Q: What does GGA-PBEsol give for NbVIr$_{2}$ (P4/mmm, tetragonal)?
A: The stiffness matrix element C13 is 218.5 GPa, the stiffness matrix element C33 is 464.4 GPa, the stiffness matrix element C44 is 157.7 GPa, the free-carrier plasma energy averaged over all directions is 6.389 eV, the ħω_p,ab is 7.183 eV and the c-axis Drude plasma frequency is 4.391 eV.

Q: What does GGA-PBEsol give for AlBAs2 (P-4m2) (-1.6% uniaxial strain along [001])?
A: The mean atomic volume is 17.9 Å³/atom.

Task: estimate the AM05 result for h-zirconium ruthenium phosphide (remark: doubtful: the average over energy may be far from the value at the Fermi level itself, and can even change the other way).
Answer: DOS near E$_{F}$ (about ±0.2 eV) 0.634 states/eV per atom

Q: What does r2SCAN meta-GGA give for Li$_{3}$Ga (Fm-3m, cubic) (at the lattice parameters of Li$_{3}$Au)?
A: The DOS near E$_{F}$ (about ±0.2 eV) is 0.361 states/eV per atom, the ⟨v$_{F}$⟩ is 8.811 10⁵ m/s, the free-carrier plasma energy averaged over all directions is 7.062 eV and the (ρλ)_avg over directions is 9.049 10⁻¹⁶ Ω m².

Task: estimate the HSE06 hybrid DFT result for CoCu$_{8}$ (I4/mmm, tetragonal).
Answer: magnetic moment per atom 0.21 Bohr magnetons per atom

Task: estimate the HSE06 hybrid DFT result for YPdP (P63/mmc) (+2% biaxial strain in the (0001) plane) (remark: without LO-TO splitting).
Answer: maximum zone-center phonon frequency (no LO-TO splitting) 274 cm⁻¹

Q: What does HSE06 hybrid DFT give for Mg$_{2}$PdO$_{4}$ (Cmmm, orthorhombic)?
A: The mean atomic volume is 10.8 Å³/atom.

Task: estimate the Stillinger-Weber (force field) result for Cd$_{4}$ZnSe$_{5}$ (I-4m2, tetragonal).
Answer: stiffness matrix element C44 33.31 GPa, Hill-averaged Poisson ratio 0.270, aggregate compressional wave velocity V$_{P}$ 4.118 km/s, v$_{t}$ (polycrystal) 2.313 km/s and Debye temperature Θ$_{D}$ from the average sound velocity 256.6 K

Q: What does PBEsol+DMFT give for RuRhAl (Cmcm, orthorhombic)?
A: The maximum long-time d-shell magnetic moment in the paramagnetic phase is 0.212 μ_B, the largest instantaneous d-shell moment m$_{inst}$ is 1.515 μ_B and the quasiparticle mass renormalization is 1.234.

Q: What does r2SCAN meta-GGA give for Sr$_{2}$PdAl$_{3}$ (P-6m2, hexagonal)?
A: The formation energy from the elements is -0.42 eV atom⁻¹.

Task: estimate the r2SCAN+SOC result for WNbSi4 (P4/nmm).
Answer: DOS near E$_{F}$ (about ±0.4 eV) 0.217 states/eV per atom

Q: What does MACE-MPA-0 (machine-learned potential) give for strontium carbonate (SrCO$_{3}$) (R3m, rhombohedral) (-0.75% (11-20) biaxial strain)?
A: The mean atomic volume is 13.5 Å³/atom.
Experiment gives unstrained SrCO3 (Pnma) a volume of 12.76 Å³/atom (diffraction).

Q: What does GGA-PBEsol give for Zr$_{3}$Pt$_{6}$Fe$_{2}$Co (C2/m, monoclinic)?
A: The magnetic moment per atom is 0.38 Bohr magnetons per atom.

Q: What does SG4 give for Pt$_{6}$ZnSb (Fm-3m, cubic)?
A: The mean atomic volume is 15.3 Å³/atom.

Q: What does TASK give for ScHBrI (R3m, rhombohedral)?
A: The effective mass of electrons is 1.58 mₑ.

Q: What does GGA-PBEsol give for AcAgOSe (P4/nmm, tetragonal) (+1.5% (110) biaxial strain)?
A: The energy relative to the unstrained structure is 3.407 meV per atom and the average in-plane stress (σ$_{xx}$ + σ$_{yy}$)/2 (tensile > 0) is 1.744 GPa.